Simulation summary

When unstrained ScN (Fm-3m) is measured, the density is 4.298 g/cm³ (X-ray). According to DFT-PBEsol, cubic ScN (-2.4% [110] uniaxial strain) has a density ρ of 4.467 g/cm^3, a nearest-neighbor distance averaged over all atoms of 2.211 Å, a shortest N–neighbor distance in the first coordination shell of 2.211 Å, a distance from N to its farthest first-shell neighbor of 2.243 Å and an avg. transverse strain εT of 0.457 %.
According to rev-vdW-DF2, InBN₂ (space group Pmmn) has a density ρ of 5.621 g/cm^3, a nearest-neighbor distance averaged over all atoms of 1.621 Å, a unit-cell edge length a of 2.860 Å, a lattice parameter b of 5.655 Å, a c of 5.612 Å and an avg. NN distance at the In site (3 neighbors) of 2.056 Å.
Measurements on PtV (P4/mmm) find a = 2.694, c = 3.88 Å (diffraction). According to DFT-PBEsol, PtV (space group P4/mmm) has a density ρ of 14.76 g/cm^3, a nearest-neighbor distance averaged over all atoms of 2.673 Å, a unit-cell edge length a of 2.673 Å, a c of 3.875 Å and an avg. NN distance at the V site (12 neighbors) of 2.695 Å.
According to DFT-PBEsol, TlLi (space group Fd3̄m) has a density ρ of 8.278 g/cm^3, a nearest-neighbor distance averaged over all atoms of 3.020 Å, a unit-cell edge length a of 6.973 Å and an avg. NN distance at the Tl site (8 neighbors) of 3.020 Å.
At the DFT-PBEsol level, Pb3CGe2 (space group Cm) shows a density ρ of 8.024 g/cm^3, a nearest-neighbor distance averaged over all atoms of 2.477 Å, a unit-cell edge length a of 14.18 Å, a lattice parameter b of 4.172 Å, a c of 12.10 Å and a lattice parameter β (conventional cell) of 115.8 deg.
At the DFT-PBE level, ZrSi₃O₈ (space group C2/m) shows a density ρ of 4.572 g/cm^3, a nearest-neighbor distance averaged over all atoms of 1.823 Å, a unit-cell edge length a of 8.643 Å, a lattice parameter b of 5.802 Å, a c of 4.401 Å and a lattice parameter β (conventional cell) of 92.77 deg.
At the DFT-PBEsol level, L11 AgPt (space group R3̄m) shows a density ρ of 16.14 g/cm^3, a nearest-neighbor distance averaged over all atoms of 2.776 Å, a unit-cell edge length a of 2.776 Å, a c of 14.02 Å and a d_min(Pt–any atom) of 2.776 Å.
According to DFT-r2SCAN, LaYSc8Ga2N12 (space group C2/m) has a density ρ of 5.107 g/cm^3, a nearest-neighbor distance averaged over all atoms of 2.221 Å, a unit-cell edge length a of 9.236 Å, a lattice parameter b of 9.219 Å, a c of 7.213 Å and a lattice parameter β (conventional cell) of 108.6 deg.
Measurements on CoTi (Pm-3m) find a = 2.994 Å (cubic). According to DFT-PBEsol, CoTi (space group Pm3̄m) has a density ρ of 7.009 g/cm^3, a nearest-neighbor distance averaged over all atoms of 2.542 Å, a unit-cell edge length a of 2.936 Å and an avg. NN distance at the Ti site (8 neighbors) of 2.542 Å.
According to r2SCAN+rVV10, SnPtS2Se2 (space group C2/m) has a density ρ of 6.353 g/cm^3, a nearest-neighbor distance averaged over all atoms of 2.477 Å, a unit-cell edge length a of 13.37 Å, a lattice parameter b of 3.670 Å, a c of 6.349 Å and a lattice parameter β (conventional cell) of 115.9 deg.
At the DFT (LDA) level, Al2CS (space group R3m) shows a density ρ of 2.711 g/cm^3.
At the DFT-PBEsol level, Ta₄AgLuO₁₂ (space group P1̄) shows a density ρ of 8.234 g/cm^3, a nearest-neighbor distance averaged over all atoms of 1.914 Å, a unit-cell edge length a of 5.330 Å, a lattice parameter b of 6.941 Å, a c of 7.595 Å and an avg. NN distance at the Ta site (5 neighbors) of 1.969 Å.
According to DFT-PBEsol, Al2AsN (space group Cm) has a density ρ of 3.842 g/cm^3, a nearest-neighbor distance averaged over all atoms of 2.043 Å, a unit-cell edge length a of 6.198 Å, a lattice parameter b of 10.55 Å, a c of 5.667 Å and a lattice parameter β (conventional cell) of 90.28 deg.
According to DFT-PBE, WVO4 (space group I-4m2) has a density ρ of 6.777 g/cm^3, a nearest-neighbor distance averaged over all atoms of 1.966 Å, a unit-cell edge length a of 3.912 Å, a c of 9.566 Å and an avg. NN distance at the W site (6 neighbors) of 1.966 Å.
According to DFT-PBE, Al₄ZnCdO₈ (space group F4̄3m) (+3% [110] uniaxial strain) has a density ρ of 4.688 g/cm^3, a nearest-neighbor distance averaged over all atoms of 1.947 Å, a shortest O–neighbor distance in the first coordination shell of 1.914 Å, a distance from O to its farthest first-shell neighbor of 2.108 Å and an avg. transverse strain εT of -0.896 %.
In the lab, AlRu (Pm-3m) shows a density of 7.87 g/cm³ (CsCl type (B2), theoretical density) and a = 2.992 Å (diffraction). At the DFT-PBEsol level, CsCl-type AlRu shows a density ρ of 8.072 g/cm^3, a nearest-neighbor distance averaged over all atoms of 2.577 Å, a unit-cell edge length a of 2.975 Å and an avg. NN distance at the Al site (8 neighbors) of 2.577 Å.
According to DFT-r2SCAN, ordered Ta₀.₂₅Nb₀.₇₅P (space group Cc) (50% unlike-species pairs, Cc ordering) has a density ρ of 7.626 g/cm^3, a nearest-neighbor distance averaged over all atoms of 2.534 Å, a unit-cell edge length a of 9.429 Å, a lattice parameter b of 9.429 Å, a c of 6.185 Å and a lattice parameter β (conventional cell) of 112.4 deg.
At the DFT-PBE level, In₃Sb₂As (space group P3m1) shows a density ρ of 5.367 g/cm^3, a nearest-neighbor distance averaged over all atoms of 2.774 Å, a unit-cell edge length a of 4.591 Å, a c of 11.24 Å and an avg. NN distance at the Sb site (4 neighbors) of 2.846 Å.
At the DFT-r2SCAN level, BiLa₄Sb₃ (space group Pm3̄m) (-2.25% [001] uniaxial strain) shows a density ρ of 6.684 g/cm^3, a nearest-neighbor distance averaged over all atoms of 3.219 Å, a shortest Bi–neighbor distance in the first coordination shell of 3.219 Å, a distance from Bi to its farthest first-shell neighbor of 3.302 Å and an avg. transverse strain εT of 0.262 %.
According to DFT-r2SCAN, NbBiRb₂O₆ (space group Fm3̄m) has a density ρ of 6.725 g/cm^3, a nearest-neighbor distance averaged over all atoms of 2.195 Å, a unit-cell edge length a of 8.251 Å and an avg. NN distance at the Bi site (6 neighbors) of 2.128 Å.
At the DFT-PBEsol level, Nb₃TaAs₂N₂ (space group Cm) shows a density ρ of 9.554 g/cm^3, a nearest-neighbor distance averaged over all atoms of 2.338 Å, a unit-cell edge length a of 11.75 Å, a lattice parameter b of 3.050 Å, a c of 6.427 Å and a lattice parameter β (conventional cell) of 105.9 deg.
According to DFT-PBEsol, L12 Au₃Pd (space group Pm3̄m) (-1.5% [001] uniaxial strain) has a density ρ of 17.74 g/cm^3, a nearest-neighbor distance averaged over all atoms of 2.837 Å, a shortest Pd–neighbor distance in the first coordination shell of 2.837 Å, a distance from Pd to its farthest first-shell neighbor of 2.868 Å and an avg. transverse strain εT of 0.690 %.
At the DFT-PBE level, AgSb₃ (space group Pm3̄m) shows a density ρ of 7.688 g/cm^3, a nearest-neighbor distance averaged over all atoms of 3.306 Å, a unit-cell edge length a of 4.675 Å and an avg. NN distance at the Sb site (12 neighbors) of 3.306 Å.
According to DFT-PBEsol, Pb₂Ca (space group P6₃/mmc) has a density ρ of 8.157 g/cm^3, a nearest-neighbor distance averaged over all atoms of 3.284 Å, a unit-cell edge length a of 5.435 Å, a c of 7.233 Å and an avg. NN distance at the Pb site (10 neighbors) of 3.449 Å.
At the rVV10 level, NaInS (space group Pma2) shows a density ρ of 3.383 g/cm^3, a nearest-neighbor distance averaged over all atoms of 2.640 Å, a unit-cell edge length a of 7.727 Å, a lattice parameter b of 4.306 Å, a c of 10.02 Å and an avg. NN distance at the Na site (2 neighbors) of 2.769 Å.
At the DFT-PBEsol level, VAuO₂ (space group R3̄m) (remark: doubtful) shows a density ρ of 8.911 g/cm^3, a nearest-neighbor distance averaged over all atoms of 2.131 Å, a unit-cell edge length a of 2.761 Å, a c of 23.70 Å and an avg. NN distance at the V site (6 neighbors) of 1.921 Å.
In experiments on MnV (Pm-3m), a = 2.904 Å (powder, X-ray Debye-Scherrer). According to DFT (LDA), CsCl-type MnV has a density ρ of 7.894 g/cm^3, a nearest-neighbor distance averaged over all atoms of 2.437 Å, a unit-cell edge length a of 2.813 Å and an avg. NN distance at the Mn site (8 neighbors) of 2.437 Å.
According to DFT-r2SCAN, Zn₂RhLi (space group Fm3̄m) has a density ρ of 7.556 g/cm^3, a nearest-neighbor distance averaged over all atoms of 2.580 Å, a unit-cell edge length a of 5.958 Å and an avg. NN distance at the Zn site (8 neighbors) of 2.580 Å.
According to DFT-PBE, Ta₂ScLuO₈ (space group I4̄) has a density ρ of 8.462 g/cm^3, a nearest-neighbor distance averaged over all atoms of 1.958 Å, a unit-cell edge length a of 5.101 Å, a c of 10.71 Å and an avg. NN distance at the Lu site (8 neighbors) of 2.299 Å.
At the DFT-PBE level, PbSiGe₂ (space group P3m1) shows a density ρ of 5.798 g/cm^3, a nearest-neighbor distance averaged over all atoms of 2.551 Å, a unit-cell edge length a of 4.225 Å, a c of 21.15 Å and an avg. NN distance at the Pb site (4 neighbors) of 2.703 Å.
In the lab, Nb (cubic, Im-3m) shows a density of 8.57 g/cm³ (298 K). At the DFT-PBEsol level, hcp Nb (space group P6₃/mmc) shows a density ρ of 8.586 g/cm^3, a nearest-neighbor distance averaged over all atoms of 2.832 Å, a unit-cell edge length a of 2.832 Å, a c of 5.174 Å and an avg. NN distance at the Nb site (12 neighbors) of 2.946 Å.
At the DFT-PBE level, CuPt-ordered InGaAs2 (space group R3m) shows a density ρ of 5.208 g/cm^3, a nearest-neighbor distance averaged over all atoms of 2.537 Å, a unit-cell edge length a of 4.220 Å, a c of 20.74 Å and an avg. NN distance at the As site (4 neighbors) of 2.588 Å.